{"formula": "MgLaPd2", "sg": "No. 166", "xc": "SCAN", "electronic density of states near the Fermi level (within about 0.2 eV) [states/eV per atom]": 0.407, "mean magnitude of the group velocity on the Fermi surface [10⁵ m/s]": 5.592}
{"formula": "C10H6Cl2N2O4", "sg": "P-1", "xc": "r2SCAN+D3(BJ)", "distance from chlorine to the furthest atom in its first coordination sphere [Å]": 1.722}
{"formula": "In3GaAl3N7", "sg": "No. 160", "xc": "HSE06 hybrid DFT", "unit-cell parameter a [Å]": 3.282, "c-axis length [Å]": 56.94, "ρ_calc [g/cm3]": 5.562, "average nearest-neighbor distance ⟨dNN⟩ [Å]": 1.954}
{"formula": "Dy2RePt3Si4", "sg": "No. 115", "xc": "DFT (PBEsol)", "electronic density of states near the Fermi level (within about 0.2 eV) [states/eV per atom]": 1.655, "spin polarization near EF [%]": -74.72, "largest single-site spin moment (m_max) [μ_B]": 4.721}
{"formula": "lithium aluminate", "sg": "No. 194", "case": "at 12 GPa", "xc": "rigid-ion Morse (force field)", "average volume per atom [Å³/atom]": 9, "experimental value": "LiAlO2 (P41212) at ambient pressure: volume = 10.52 Å³/atom (diffraction)"}
{"formula": "Ga3N2As", "sg": "R32", "xc": "HSE06 hybrid DFT", "theoretical E_gap [eV]": 2.4}
{"formula": "Mn6CoNi3", "sg": "P4mm", "xc": "SOGGA", "remark": "doubtful: it includes the strain energy of another functional's geometry", "formation energy per atom [eV atom⁻¹]": 0.0}
{"formula": "Ne", "sg": "Fm-3m", "case": "at 4.5 GPa", "xc": "HSE06+D3", "remark": "doubtful: two programs disagree under rVV10", "unit-cell parameter a [Å]": 3.756, "ρ_calc [g/cm3]": 2.530, "average nearest-neighbor distance ⟨dNN⟩ [Å]": 2.656, "mean distance between the neon site and the 12 closest atoms [Å]": 2.656, "experimental value": "Ne (solid, Fm-3m) at ambient pressure: density = 1.434 g/cm³ (solid at melting point)"}
{"formula": "Lu2ScInN", "sg": "P4/mmm", "case": "on the lattice of Y2ScInN", "xc": "PET-OMat-S (machine-learned potential)", "bulk elastic modulus [GPa]": 76}
{"formula": "Sr2Cu2Cr2TeS5", "sg": "No. 6", "xc": "SCAN+rVV10", "remark": "doubtful: it includes the strain energy of another functional's geometry", "formation energy per atom [eV atom⁻¹]": -1.2}
{"formula": "Ru2CuAl6", "sg": "No. 71", "xc": "DFT-LDA", "electronic density of states near the Fermi level (within about 0.2 eV) [states/eV per atom]": 0.495}
{"formula": "WCo4NiSi9", "sg": "No. 160", "case": "-3.6% uniaxial strain along [1-100], other dimensions held", "xc": "DFT (PBEsol)", "electronic density of states near the Fermi level (within about 0.4 eV) [states/eV per atom]": 0.332, "strain energy Es [meV per atom]": 17.77, "applied uniaxial stress (σ > 0 for tension) [GPa]": -12.52}
{"formula": "MgAlAsSe", "sg": "No. 160", "xc": "r2SCAN meta-GGA", "Debye characteristic temperature from elastic data [K]": 326.0}
{"formula": "C6H6BFO2", "sg": "No. 14", "case": "+2% biaxial strain in the (010) plane, other dimensions held", "xc": "rVV10", "strain energy Es [meV per atom]": 0.887, "half-trace of the in-plane stress tensor (compression negative) [GPa]": 0.693}
{"formula": "MnCu2Sn", "sg": "No. 139", "xc": "BLYP", "remark": "not the ground state", "magnetic moment per atom [μB per atom]": 0.0, "experimental value": "MnCu2Sn (Fm-3m): saturation moment per atom = 1.028 μB (saturation magnetisation)"}
{"formula": "SrCaSb4O8", "sg": "No. 8", "xc": "DD-RSH-CAM", "theoretical lowest direct bandgap [eV]": 5.098, "median energy of optical excitations [eV]": 9.127}